## Pd3Pb2S2 in R-3m, +2% uniaxial strain along [11-20]
DFT (PBE) results
mean atomic volume: 21.8 Å³/atom

## wurtzite HgSe
MACE-MPA-0+D3(BJ) (machine-learned potential) results
mean atomic volume: 29.7 Å³/atom
experimental value: HgSe (F-43m): volume 27.98 Å³/atom (diffraction)

## GaB3N2P2 in Amm2
DFT (PBEsol) results
mean atomic volume: 10.3 Å³/atom

## Pd3GaBiS2 in R-3m, -3% biaxial strain in the (10-10) plane
DFT (PBE) results
mean atomic volume: 19.0 Å³/atom

## InB2N3 in Cmc21
DFT (PBEsol) results
mean atomic volume: 8.3 Å³/atom

## Li2ZrSO6 in R3
DFT (r2SCAN) results
mean atomic volume: 9.2 Å³/atom

## PbSi4C5 in R3m
PBE+D3 results
mean atomic volume: 11.9 Å³/atom

## SrMg2Al2 in Cm
DFT (PBEsol) results
mean atomic volume: 25.4 Å³/atom